- Co3Ni2Si10 [R-3m, no. 166]: r²SCAN+rVV10 (remark: doubtful: it includes the strain energy of another functional's geometry) formation energy -0.4 eV per atom
- Ge2Sb2Te5(110) slab [P-1, no. 2], 10.1 Å film: GGA-PBEsol computed smallest direct gap 0.325 eV; vs expt.: bulk Ge2Sb2Te5 (hexagonal, P-3m1): optical gap 0.5 eV
- TiAu2(110) slab [I4/mmm, no. 139], 12.1 Å film: LDA magnetic moment 0.0 μB per atom
- Pd4S(001) slab [P-421c, no. 114], 8.3 Å film: r²SCAN density of states within about 0.2 eV of the Fermi level 0.610 states/eV per atom
- 4H-Ge(0001) slab [P63/mmc, no. 194], 13.3 Å film, hydrogen-capped: GGA-PBE distance between the film's outermost nuclei other than H 10.71 Å, shortest distance between two atoms other than H 2.480 Å
- Sn2GeSi3N8 [R3m, no. 160]: GGA-PBEsol elastic constant C33 505.0 GPa, elastic constant C44 138.9 GPa, Poisson's ratio (Hill average) 0.232, Vickers hardness (empirical estimate) 22.86 GPa, longitudinal speed of sound in a polycrystal 8.568 km/s, transverse speed of sound in a polycrystal 5.060 km/s
- WMoS2Te2 [Cm, no. 8], 2D slab, 1 layer: PBE+D3(BJ) (remark: doubtful) electron affinity 4.6 eV
- rutile GeO2, neutral missing Ge atom, 24-atom cell: LDA (remark: doubtful: the moment doesn't fit the electron count, so bands are partly filled on this k-mesh) computed widest gap near the Fermi level 1.733 eV, computed gap between filled and empty levels 0.000 eV; vs expt.: undoped GeO2 (rutile, P42/mnm): band gap 4.68 eV (10 K, optical absorption)
- marcasite-type RuSb2(010) slab [Pnnm, no. 58], 13.3 Å film: LDA (remark: doubtful: it includes the strain energy of another functional's geometry) surface energy 1.5 J/m²
- KH(001) slab [Fm-3m, no. 225], 22.4 Å film: optB88-vdW ionization energy 3.8 eV
- Nb [Im-3m]: LDA (VWN) density of states within about 0.2 eV of the Fermi level 1.471 states/eV per atom, mean Fermi velocity 5.764 10⁵ m/s
- NbW3S8 [Pmm2], neutral S vacancy (site 3 of 4), 24-atom cell: r²SCAN+D3(BJ) density of states within about 0.4 eV of the Fermi level 0.201 states/eV per atom